Crystal	Space group	System	Method	Remark	Volume [Å³ per atom]	expt.
Mg4GeS5	I4	-	HSE06 hybrid DFT	-	18.1	-
solid hydrogen peroxide (HO)	P41212	at 2 GPa	HSE06+D3	-	7.2	HO (P41212) at ambient pressure: volume 8.24 Å³/atom (diffraction)
Ce4Mn4SiGe3	I4mm	-	r2SCAN meta-GGA	-	19.1	-
Lu2SiS	R-3m	-	r²SCAN+SOC	-	21.4	-
Ba2Fe2OSe2F2	I4/mmm	-	optB88-vdW	-	19.0	volume 19.08 Å³/atom (293 K, diffraction)
In2B3Sb5	R3m	-	r2SCAN meta-GGA	-	24.2	-
Cu2SiS3	Cmc21	uniaxially strained by +2% along [100]	DFT-LDA	-	16.8	-
Pd2CuSn	P4/mmm	-	PET-OMat-S (machine-learned potential)	-	15.8	-
CsOsF6	R-3	uniaxially strained by -3% along [1-100]	r2SCAN meta-GGA	doubtful: two programs disagree under PBEsol	17.5	-
GaZn2Ge	R3m	-	PET-OMat-S (machine-learned potential)	-	18.8	-
FeMn3B2	Fmm2	-1% (001) biaxial strain	DFT-LDA	-	8.2	-
InGa2N2As	P3m1	-	PET-OMat-S (machine-learned potential)	-	16.8	-
Ti2MoGe2	C2/m	-	DFT (PBEsol)	-	15.7	-
Hf5Cd	P4/mmm	-	r²SCAN+SOC	-	22.0	-
β-Y2Si2O7	C2/m	-	DFT-LDA	-	12.6	volume 12.91 Å³/atom (100 K, diffraction)
Ti3Rh2CoAl3	P-62m	-	r²SCAN+rVV10	-	14.5	-
MgLaPt2Al2	P-3m1	-	DFT-LDA	-	18.9	-
AgMgInS3	Cm	-	PET-OMat-S (machine-learned potential)	-	24.5	-
CaIrGaAl	R3m	-	r2SCAN meta-GGA	-	20.9	-
MgAcGeBr	R-3m	P = 1.5 GPa	r²SCAN+D3(BJ)-ATM	-	29.4	-
TiNBr	R-3m	uniaxially strained by -3% along [11-20]	vdW-DF-cx	-	15.8	unstrained TiNBr (Pmmn): volume 18.26 Å³/atom (diffraction)
Sc3Zn2Ga	P-3m1	-	PET-MAD-S 1.6 (machine-learned potential)	-	18.6	-
F	Fmmm	at 3 GPa	SevenNet-l3i5+D3(BJ) (machine-learned potential)	-	9.7	-
D022 NbGa3	-	uniaxially strained by +0.8% along [001]	HSEsol	-	15.4	unstrained NbGa3 (I4/mmm): volume 15.65 Å³/atom (293 K, diffraction)
HfO2	P42/nmc	-	PET-OMat-S (machine-learned potential)	-	11.2	HfO2 (P21/c): volume 11.53 Å³/atom (diffraction)
ordered CdSe0.25Te0.75	P3m1	-	DFT (PBEsol)	-	32.6	-
HfZrRh2Sb2	R3m	-	LAK	-	21.4	-
Sr2IrRhN2	Pmmm	-	r2SCAN meta-GGA	-	18.5	-
RhNbO4	Cmmm	-	HSE06 hybrid DFT	-	11.0	-
Co2MnNiB2	Fmm2	-	SevenNet-0 (machine-learned potential)	-	8.8	-
CdGeN2	I-42d	-	r2SCAN meta-GGA	-	13.1	-
HgBi2	P-3m1	-	mBEEF	-	32.4	-